When Ta3NbC2 [P21/m] is calculated with MACE-MPA-0 (machine-learned potential), the v<sub>t</sub> (polycrystal) is 3.049 km s⁻¹ and the θ<sub>D</sub>^el is 422.4 K. We ran PBE on W<sub>3</sub>Re [P2/m, no. 10] and found that its v<sub>t</sub> (polycrystal) is 2.745 km s⁻¹ and its θ<sub>D</sub>^el is 363.4 K. When W0.75Re0.25 (alloy, A2 (bcc), Im-3m) is measured, the Debye temperature is 351 K (calorimetric, low-temperature limit). We ran r2SCAN on GaAlAsSb [Pmm2, no. 25] and found that its v<sub>t</sub> (polycrystal) is 2.869 km s⁻¹ and its θ<sub>D</sub>^el is 320.4 K. When marcasite-type iron diphosphide [Pnnm, no. 58] is calculated with r2SCAN, the v<sub>t</sub> (polycrystal) is 5.725 km s⁻¹ and the θ<sub>D</sub>^el is 806.0 K. We ran MACE-MPA-0+D3(BJ) (machine-learned potential) on CuPt-ordered In<sub>0.5</sub>Ga<sub>0.5</sub>Sb and found that its v<sub>t</sub> (polycrystal) is 1.910 km s⁻¹ and its θ<sub>D</sub>^el is 201.0 K. We ran PBEsol on layered hexagonal aluminum nitride (started as P63/mmc) and found that its v<sub>t</sub> (polycrystal) is 5.934 km s⁻¹ and its θ<sub>D</sub>^el is 915.5 K. When AlN (hexagonal, P63mc) is measured, the Debye temperature is 950 K (from elastic constants, from polycrystalline elastic constants). When AlN (wurtzite, P63mc) is measured, the transverse speed of sound is 6333 m/s. We ran PBEsol on spinel Sn3N4 [Fd-3m] and found that its v<sub>t</sub> (polycrystal) is 3.645 km s⁻¹ and its θ<sub>D</sub>^el is 510.6 K. We ran PBE on wurtzite BP [P63mc] and found that its v<sub>t</sub> (polycrystal) is 7.417 km s⁻¹ and its θ<sub>D</sub>^el is 1064 K. Measurements on BP (F-43m) find a Debye temperature of 950 K (calorimetric, T→0 limit from published cryogenic heat capacities). We ran PBE on monoclinic Ba<sub>2</sub>BiTaO<sub>6</sub> and found that its v<sub>t</sub> (polycrystal) is 2.420 km s⁻¹ and its θ<sub>D</sub>^el is 319.9 K. When TiCrAlC [P3m1, no. 156] (P3m1 order with 33% unlike pairs) is calculated with MACE-MPA-0 (machine-learned potential), the v<sub>t</sub> (polycrystal) is 4.846 km s⁻¹ and the θ<sub>D</sub>^el is 690.6 K. We ran MACE-MPA-0 (machine-learned potential) on FeNi2 [Cmcm] and found that its v<sub>t</sub> (polycrystal) is 3.238 km s⁻¹ and its θ<sub>D</sub>^el is 479.8 K. We ran PBEsol on CSi<sub>7</sub> [Pm, no. 6] and found that its v<sub>t</sub> (polycrystal) is 5.065 km s⁻¹ and its θ<sub>D</sub>^el is 648.8 K.